[PBEsol, quasi-harmonic to first order] TaPdPt₂ (Pmmn): DFT-PBEsol average linear TEC in the range 300–1000 K = 8.0 ppm/°C, direction-averaged linear CTE at 300 K from PBEsol = 7.7 ppm/°C, GGA-PBEsol mean Grüneisen coefficient at 300 K = 2.38, PBEsol thermal pressure coefficient at 300 K = 6.30 MPa/K
[r2SCAN] BaRuP (P4/nmm): Drude plasma frequency calculated with r2SCAN = 2.41 eV, ρ(300 K) for 8 nm × 8 nm wire from r2SCAN = 67.2 micro-ohm cm, phonon contribution to the resistivity at 77 K (Ziman formula, r2SCAN meta-GGA) = 7.86 micro-ohm cm, r2SCAN relative temperature coefficient of the electron-phonon resistivity, d(ln ρ)/dT, at 300 K = 0.37 % per K, Drude mean free time of electrons at 300 K from the r2SCAN functional = 17.9 fs, maximum-to-minimum directional resistivity ratio = 1.85
[r2SCAN+D4] La₂TeI₂ (P3̄m1): crystallographic density Dx = 5.56 g/cm³, decomposition energy (negative if stable) = -6 meV/atom, DOS at EF = 0.53 per eV per atom
[PBEsol, for the best-conducting or the mean polarisation] SrCuSi (P-6m2), wavelength: 555, thickness: 10 (remark: above a zero of ε1 at 0.83 eV that is too damped to count): lowest plasmon energy for the electric field along the most conductive direction or averaged over directions = 2.88 eV
[r2SCAN+rVV10] ScTa₂C₂N (P4/nmm): spin polarization P of the electric current (P < 0 for minority spin) = 0.0 %, rms Fermi velocity = 7.66 10⁵ m/s, lowest Drude plasma frequency in any crystal direction = 5.26 eV, ρλ figure of merit = 9.9 10⁻¹⁶ Ω m², ρλ figure of merit along the optimum axis = 8.9 10⁻¹⁶ Ω m², ρ × λ (worst-case axis) = 12.8 10⁻¹⁶ Ω m²
[r2SCAN+rVV10] LuAlWO₆ (P312): crystallographic density Dx = 7.86 g/cm³, E_coh per atom = 6.86 eV/atom
[r2SCAN+D4] ScTeI (Pmmn): average electron effective mass = 1.07 mₑ
[PBEsol] NaBaSb₆ (Fm3̄m), wavelength: 633, thickness: 10: lowest plasma energy ħω_p over all polarisations = 6.59 eV, ratio of the second-largest to the largest principal plasma energy = 1, 633 nm reflectivity = 79 %, localised surface plasmon Q factor (−ε1/ε2) for 633 nm light = 1.28, CIE L* = 91, a* (redness/greenness) = 0.00
[r2SCAN] LaAuSi (I4₁md): crystallographic density Dx = 8.62 g/cm³, decomposition energy (negative if stable) = 16 meV/atom, E_coh per atom = 4.93 eV/atom, DOS at EF = 0.68 per eV per atom
[G0W0 from r2SCAN] LuAgMgS₃ (P3m1), start: r²SCAN: minimum direct gap from r²SCAN-based G₀W₀ = 2.61 eV, lowest direct bandgap relative to the fundamental bandgap (one-shot GW from r2SCAN) = 0.51 eV
[r2SCAN] PtGe₂O₆ (P3̄1m), temperature: 300, grain: 20: phonon thermal conductivity κph in the direction where it is highest, from the Boltzmann equation with r2SCAN at 300 K = 51.27 W m-1 K-1, minimum over directions of the lattice thermal conductivity κl at 300 K from r2SCAN Boltzmann transport = 48.78 W m-1 K-1, lattice thermal conductivity anisotropy ratio κ_max/κ_min at 300 K (BTE, r2SCAN) = 1.05, κL (avg., isotopically pure, 300 K, r2SCAN-BTE) = 51.29 W m-1 K-1, average frequency-normalised phonon linewidth at 300 K (Boltzmann transport, r2SCAN) = 0.6 %, phonon mean-free-path at a normalised accumulated thermal conductivity of 0.5 at 300 K (Peierls–Boltzmann equation, r²SCAN) = 145.6 nm
[r2SCAN] Cs₂Na₃(CN₂)₂(N₃) (Fmmm): V/N = 19 Å³/atom
[HSE06] LiMoO3F (P21/m): ε∞ = 3.28, lowest zone-center optical phonon frequency = -75 cm-1, highest zone-centre phonon wavenumber with the longitudinal-optical (LO) correction = 1074 cm-1
[PBEsol] CaCu3Zn2 (Cmmm): formation enthalpy = -0.2 eV/atom
[G0W0 with spin-orbit coupling] chalcopyrite BeGeN₂: theoretical energy band gap = 5.0 eV; vs experiment: BeGeN2 (Pmc21): band gap 4.9 eV (powder, diffuse reflectance)
[r2SCAN+D4] SO₃ClF (P2₁): main component Vzz of the chlorine EFG tensor = 68.41 10²¹ V/m², Cl quadrupolar asymmetry parameter ηQ = 0.02, NQR frequency ν(³⁵Cl) = 67.58 MHz, CQ(³⁵Cl) = 135.15 MHz
[r2SCAN, from the Fermi surface] Sr4AlGe3 (Pmm2): average plasma frequency = 2.18 eV
[r2SCAN] Sr2PbO2(SO4) (Cmc21): V/N = 17 Å³/atom
[Boltzmann equation in PET-MAD, on a structure that the potential relaxed and DFT didn't] MgZn2P2 (P-3m1), temperature: 300: average κL at 300 K (MLIP, BTE) = 3.13 W m-1 K-1, κph at 300 K along the most thermally conductive direction, from the BTE using a machine learning potential (MLP) = 3.30 W m-1 K-1, lattice thermal conductivity along the least conductive direction at 300 K (BTE, machine-learned potential) = 2.80 W m-1 K-1, lattice thermal conductivity anisotropy ratio κ_max/κ_min at 300 K (BTE, machine-learned potential) = 1.18, κL,avg (300 K, isotopically pure, BTE, MLIP) = 3.18 W m-1 K-1, phonon ⟨Γ/ω⟩ at 300 K (MLIP, BTE) = 4.5 %
[HSE06] β-VO(PO₄): theoretical Eg (direct) = 3.48 eV, crystallographic density Dx = 3.05 g/cm³
[r2SCAN] MgCd₂As₂ (P3̄m1): total magnetic moment per atom = 0.0 μB per atom
[r2SCAN] ZrAsS (P4/nmm): crystallographic density Dx = 5.96 g/cm³, decomposition energy (negative if stable) = 133 meV/atom, DOS at EF = 0.41 per eV per atom
[r2SCAN] Lu₂S (R3̄m) (remark: the magnetic order is undecided): total magnetic moment per atom = 0.1 μB per atom
[r2SCAN] PbS (P63/mmc): V/N = 27 Å³/atom; vs experiment: PbS (Fm-3m): volume 25.91 Å³/atom (150 K, diffraction)